Q: What does v2-sregTM give for AuCuAgSn [Ama2]?
A: The average DOS within approximately ±0.2 eV of the Fermi level is 0.289 states/eV per atom.

Q: What does DFT-LDA give for cubic RhRuP [No. 216]?
A: The average DOS within approximately ±0.2 eV of the Fermi level is 0.939 states/eV per atom and the average band velocity magnitude at E_F is 4.799 10⁵ m/s.

Task: estimate the vdW-DF3-opt1 result for orthorhombic Pt3TcO6 [No. 65] (+3% biaxial strain in the (010) plane).
Answer: average DOS within approximately ±0.2 eV of the Fermi level 0.433 states/eV per atom, E(ε) − E(0) 20.98 meV atom⁻¹ and average in-plane stress (tensile positive) 10.36 GPa

Q: What does HSE06 hybrid DFT give for orthorhombic CoIr2W [No. 38]?
A: The average DOS within approximately ±0.2 eV of the Fermi level is 0.276 states/eV per atom, the spin polarization near E_F is 31.35 % and the highest spin magnetic moment among all atomic sites is 2.014 μ_B.

Task: estimate the TPSS result for inverse perovskite InSc3N (+1.5% uniaxial strain along [001]).
Answer: average DOS within approximately ±0.2 eV of the Fermi level 0.495 states/eV per atom, E(ε) − E(0) 1.834 meV atom⁻¹ and uniaxial tensile stress (negative in compression) 2.930 GPa

Task: estimate the rSCAN result for CsCl-type GaRh.
Answer: average DOS within approximately ±0.2 eV of the Fermi level 0.390 states/eV per atom and average band velocity magnitude at E_F 4.706 10⁵ m/s

Task: estimate the vdW-DF2 result for cubic Fe3Ge [No. 221] (+3% biaxial strain in the (001) plane).
Answer: average DOS within approximately ±0.2 eV of the Fermi level 0.771 states/eV per atom, average band velocity magnitude at E_F 2.939 10⁵ m/s, spin polarization near E_F -19.55 % and highest spin magnetic moment among all atomic sites 2.386 μ_B
Experiment gives unstrained Fe3Ge (Pm-3m) an ordered moment of 2.2 μB (for Fe, by magnetisation measurements).

Task: estimate the vdW-DF-C09 result for MgHfZrAg [P4mm].
Answer: average DOS within approximately ±0.2 eV of the Fermi level 0.501 states/eV per atom and average band velocity magnitude at E_F 4.311 10⁵ m/s

Task: estimate the OFR2 result for ZrIrCo4 [F-43m] (+1.5% uniaxial strain along [001]).
Answer: average DOS within approximately ±0.2 eV of the Fermi level 1.137 states/eV per atom, spin polarization near E_F -60.54 % and highest spin magnetic moment among all atomic sites 1.537 μ_B

Q: What does optB86b-vdW give for orthorhombic NiTaSi2 [No. 63] (on the lattice of ZrNiSi2)?
A: The average DOS within approximately ±0.2 eV of the Fermi level is 0.476 states/eV per atom.

Q: What does r2SCAN meta-GGA give for orthorhombic Fe2VB4 [No. 71]?
A: The average DOS within approximately ±0.2 eV of the Fermi level is 0.484 states/eV per atom, the spin polarization near E_F is -56.71 % and the highest spin magnetic moment among all atomic sites is 1.577 μ_B.

Q: What does DFT-LDA give for hexagonal VWS2Se2 [No. 187]?
A: The average DOS within approximately ±0.2 eV of the Fermi level is 0.570 states/eV per atom, the spin polarization near E_F is -19.52 % and the highest spin magnetic moment among all atomic sites is 0.388 μ_B.